Compound, Symmetry, Case, Theory, Remark, Result, expt.
rhombohedral CaSb₂Te₄, "R3̄m, No. 166", -, "AMSET without the carriers' screening of phonons (r2SCAN's bands fitted to HSE06's, with spin-orbit coupling)", -, n-type carrier mobility at 600 K computed with AMSET 67 cm2/V·s; maximum n-type power factor at 600 K (AMSET) 4.2 μW/(cm K²); AMSET-predicted Seebeck coefficient α at 600 K for 10¹⁹ cm⁻³ electron doping -210 μV/K; maximum n-type thermoelectric figure of merit at 600 K for an assumed κL 0.21; electron drift mobility along the second-best axis at T = 600 K from AMSET 95 cm2/V·s; intrinsic electron–polar-phonon scattering rate at 600 K 96.6 per ps, -
cubic Na₃BiSe₃, "P2₁3, No. 198", -, DD-r2SCANH with spin-orbit coupling, -, energy by which the lowest direct gap exceeds the band gap with the DD-r2SCANH functional 0.10 eV, -
hexagonal MoBe₂C₂, "P6₃/mmc, No. 194", -, DFT-r2SCAN, -, net magnetic moment μ 0.0 μB per atom, -
BNH, Cm, -, r2SCAN+D4, -, modulus of rigidity 26 GPa; Young's modulus (Y) 66 GPa, -
Pb4Sb3, R-3m, -, DFT-r2SCAN, -, "vF (rms) 8.19 10⁵ m/s; ωp,a 5.09 eV; plasma frequency along the b axis 5.09 eV; intraband plasma frequency for c-axis polarisation 3.35 eV", -
monoclinic MgZn₅N₄, "C2, No. 5", -, DFT-HSE06, -, V/N 11 Å³ per atom, -
hexagonal LuCuO₂, "P6₃/mmc, No. 194", -, DFT-r2SCAN, -, enthalpy of formation -2.6 eV atom⁻¹, -
KPt2Be2, I4/mmm, (001) surface, DFT-r2SCAN, -, specific surface energy 0.4 J/m2, -
α-LiMgP, -, -, DFT-HSE06, -, calculated energy band gap 2.2 eV, "band gap = 2.3 eV (cubic MgAgAs type (C1b, half-Heusler), powder, 300 K, UV-Vis diffuse reflectance)"
Hf2CN, I41/amd, (100) surface, DFT-r2SCAN, -, workfunction 2.6 eV, -
rhombohedral Lu₂O₃, "R3̄c, No. 167", "gap: HSE06, wavelength: 1030, thickness: 500", "r2SCAN with independent particles and HSE06's gap, where absorption reaches 1 per μm", -, photon energy at which the absorption coefficient reaches 1 μm⁻¹ 5.96 eV, -
monoclinic FeCo₂Ni₃Pt₃, "C2, No. 5", -, "phonons alone in PBEsol, with the spins held in order, at 300 K", -, resistivity due to electron-phonon scattering at 300 K 3.95 micro-ohm cm; mean free path of conduction electrons at 300 K limited by lattice vibrations alone 45.9 nm, -
monoclinic CdSb₂, "P2₁/c, No. 14", -, r2SCAN+rVV10, -, V/N 35 Å³ per atom, -
tetragonal IrGaGe, "P4mm, No. 99", -, "r2SCAN, intrinsic part, bands filled at 300 K", -, spin-Hall conductivity (SHC) at the r²SCAN level 716 ħ/e S/cm; r²SCAN intrinsic SHC for a spin current polarized along its flow direction 18 ħ/e S/cm, -
monoclinic Ra₄PdPt₄Cd, "C2/m, No. 12", -, DFT-PBEsol, -, modulus of rigidity 24 GPa; Young's modulus (Y) 65 GPa, -
tetragonal Be₅PoTe₄, "I4̄, No. 82", temperature: 300, "Boltzmann equation in PET-MAD, on a structure that the potential relaxed and DFT didn't", -, "mean LTC at 300 K (phonon Boltzmann equation, machine-learned force field) 33.28 W m-1 K-1; κph at 300 K along the most thermally conductive direction, from the BTE using a machine learning potential (MLP) 33.64 W m-1 K-1; lowest directional lattice thermal conductivity at 300 K from the Boltzmann transport equation with a machine-learning interatomic potential 32.57 W m-1 K-1; ratio of maximum to minimum directional lattice thermal conductivity at 300 K from the Boltzmann transport equation with a machine learning interatomic potential 1.03; mean lattice contribution to the thermal conductivity at 300 K with all elements monoisotopic (Boltzmann equation, machine-learnt potential) 42.28 W m-1 K-1; average phonon linewidth-to-frequency ratio at 300 K from the Boltzmann transport equation with a machine-learned interatomic potential 0.37 %", -
covellite CuS (101̄0) surface, "P6₃/mmc, No. 194", -, DFT-r2SCAN, -, workfunction 5.2 eV, -
rhombohedral SrCaO₂, "R3̄m, No. 166", -, an optimally tuned hybrid with spin-orbit coupling, -, calculated energy band gap 5.9 eV, -
tetragonal LaVO₄, "I4₁/amd, No. 141", temperature: 300, "Boltzmann equation in PET-MAD, on a structure that the potential relaxed and DFT didn't", -, "mean LTC at 300 K (phonon Boltzmann equation, machine-learned force field) 7.26 W m-1 K-1; κph at 300 K along the most thermally conductive direction, from the BTE using a machine learning potential (MLP) 10.15 W m-1 K-1; lowest directional lattice thermal conductivity at 300 K from the Boltzmann transport equation with a machine-learning interatomic potential 5.82 W m-1 K-1; ratio of maximum to minimum directional lattice thermal conductivity at 300 K from the Boltzmann transport equation with a machine learning interatomic potential 1.75; mean lattice contribution to the thermal conductivity at 300 K with all elements monoisotopic (Boltzmann equation, machine-learnt potential) 7.27 W m-1 K-1; average phonon linewidth-to-frequency ratio at 300 K from the Boltzmann transport equation with a machine-learned interatomic potential 2.10 %", -
TlAg2InO4, P-3m1, -, DFT-HSE06, -, calculated minimum direct band gap 1.40 eV; calculated SOC-corrected band gap 0.83 eV; D_calc 8.03 g/cm³; decomposition energy (negative if stable) 7 meV/atom, -
hexagonal YCl₂, "P6₃/mmc, No. 194", -, DFT-PBEsol, -, modulus of rigidity 7 GPa; Young's modulus (Y) 17 GPa, -
orthorhombic Ge₃SiO₈, "Immm, No. 71", -, HSEsol, -, V/N 9 Å³ per atom, -
rhombohedral NOF₃, "R3m, No. 160", -, DFT-HSE06, -, calculated energy band gap 7.7 eV, -
monoclinic Li₃TaO₄ (110) surface, "C2/m, No. 12", -, DFT-PBEsol, may be polar, specific surface energy 1.4 J/m2, -